Computed values

Crystal  Space group  System  Method  Remark  Result  experimental value
beta-lead(II) oxide  Pbcm, no. 57  free-standing 2D crystal, 1 ML  r2SCAN+D3(BJ)  -  ionization energy 5.00 eV  -
trigonal Al2InN2P(11-20) surface  P3m1, no. 156  film 6.9 angstroms in thickness  r²SCAN  -  calculated band gap 0.82 eV  -
monoclinic CoGe  C2/m  (100) surface, 17.4 Å film  GGA-PBE  doubtful: the average over energy may be far from the value at the Fermi level itself, and can even change the other way  density of states within about 0.2 eV of the Fermi level 0.692 states/eV per atom  -
tetragonal AlNaGe(100) surface  P4/nmm, no. 129  film 10.5 angstroms in thickness  MS2  -  density of states within about 0.2 eV of the Fermi level 0.175 states/eV per atom  -
Sc2AlGaO6  Cm  -  GGA-PBEsol  doubtful  hole mass (harmonic mean over directions) 2.198 m_e  -
monoclinic NbTa4HfC6  P2/m, no. 10  B_C defect (site 1 of 4), substituted fraction x = 1/12  GGA-PBEsol  -  lattice constant a 5.486 Å; lattice constant b 3.169 Å; lattice constant c 7.747 Å; mean distance from the doped site to its 6 nearest neighbours 2.252 Å; change in volume per atom 0.669 %  -
cubic sodium hexafluorobismuthate(001) surface  Fm-3m, no. 225  film 4.3 angstroms in thickness  r²SCAN  -  ionization energy 10.30 eV  -
tetragonal InPS4  I-4, no. 82  neutral S_i defect, 30-atom supercell  GGA-PBE  -  largest shift of a host atom 0.709 Å  -
trigonal Al3Pt2  P-3m1, no. 164  -  GGA-PBEsol  -  volume 15.8 Å³/atom  -
beta-titanium trichloride  -  neutral V_Ti defect, 24-atom supercell  GGA-PBEsol  -  net spin moment of the cell 0.000 μB; largest spin moment on one atom 0.000 μB  -
trigonal Si2CGe(11-20) surface  P3m1, no. 156  film 3.5 angstroms in thickness  DFT-LDA  -  work function 4.62 eV  -
PtMnSe4  -  free-standing 2D crystal  WC  -  largest spin moment on one atom 3.033 μB  -
hexagonal Re2Hf  P6_3/mmc, no. 194  -  r²SCAN  -  lattice constant a 5.249 Å; lattice constant c 8.601 Å  a = 5.239, c = 8.584 Å (C14)
rhombohedral Hf3S5Te  R3, no. 146  free-standing 2D crystal, 1 ML  DFT-LDA  doubtful: it includes the strain energy of another functional's geometry  formation energy -1.49 eV/atom  -
Mg4SnSiO8  F-43m  -  GGA-PBEsol  doubtful  hole mass (harmonic mean over directions) 3.393 m_e  -
rhombohedral Be2RbBO3F2  R32, no. 155  neutral V_Be defect, 36-site supercell, all Δμ = 0 relative to the elemental phases  GGA-PBE  -  formation energy 10.02 eV  -
rhombohedral Sc2SeTe2  R-3m, no. 166  -  optB86b-vdW  -  density of states within about 0.2 eV of the Fermi level 0.075 states/eV per atom  -
HfZrAl6  I4mm  (100) surface, 8.0 Å film  GGA-PBEsol  -  density of states within about 0.2 eV of the Fermi level 0.503 states/eV per atom  -
orthorhombic tantala(010) surface  Pmmn, no. 59  film 19.7 angstroms in thickness  DFT-LDA  -  calculated band gap 0.91 eV  bulk Ta2O5 (phase not stated): band gap 4.0 eV
rhombohedral Ti2N2ClBr  R3m, no. 160  Te_Cl defect, substituted fraction x = 1/4  DFT-LDA  doubtful: it includes the strain energy of another functional's geometry  substitution energy 3.07 eV  -
trigonal MoSi3C4(11-20) surface  P3m1, no. 156  film 7.7 angstroms in thickness  r2SCAN+rVV10  -  density of states within about 0.2 eV of the Fermi level 0.231 states/eV per atom  -
Sr2HfTiO6  I4/m  -  GGA-PBEsol  -  volume 12.6 Å³/atom  -
alpha-tantalum  -  -  GGA-PBE  -  density of states within about 0.4 eV of the Fermi level 1.310 states/eV per atom  -
CoAg  P4/nmm  -  GGA-PBEsol  -  net magnetic moment 0.80 μB/atom  -
orthorhombic HZO(100) surface  Pmmn, no. 59  film 7.2 angstroms in thickness  HSE06@PBE  -  ionization energy 7.06 eV  -
alpha-titanium  P6_3/mmc, no. 194  -  GGA-PBE  -  lattice constant a 2.933 Å; lattice constant c 4.643 Å; density 4.596 g/cm³; mean distance to the nearest neighbour 2.873 Å; mean distance from Ti to its 12 nearest neighbours 2.903 Å  a = 2.957 Å (experimental value quoted from Vohra and Spencer), density 4.5 g/cm³ (α, hexagonal)
hexagonal TiSi2C3  P6_3mc, no. 186  N_C defect (next to 1 Si and 3 Ti), doped with 5.56% nitrogen  r²SCAN  doubtful: the moment doesn't fit the electron count, so bands are partly filled on this k-mesh  net spin moment of the cell 0.752 μB; largest spin moment on one atom 0.164 μB  -
BiSbSTe2  -  neutral V_S defect (next to 2 Bi and 4 Sb) in a sheet, 20-atom supercell  optB86b-vdW  -  calculated widest gap near the Fermi level 0.569 eV; calculated gap between filled and empty levels 0.319 eV  -
TaW3Mo2  Amm2  -  r²SCAN  -  formation energy -0.07 eV/atom  -
Pb2SSe  P3m1  (11-20) surface, 10.4 Å film  HSE  -  electron affinity 3.85 eV  -
MgZn2O3  Cmc21  neutral O vacancy (site 3 of 3), 24-atom cell  HSE06@PBE  -  calculated widest gap near the Fermi level 2.353 eV; calculated gap between filled and empty levels 2.353 eV  MgZn2O3 (alloy, P63mc): band gap 3.99 eV (film, optical transmission)
cubic strontium hydride(110) surface  Fm-3m, no. 225  film 10.4 angstroms in thickness  GGA-PBEsol  doubtful: it includes the strain energy of another functional's geometry  surface energy 0.53 J/m2  -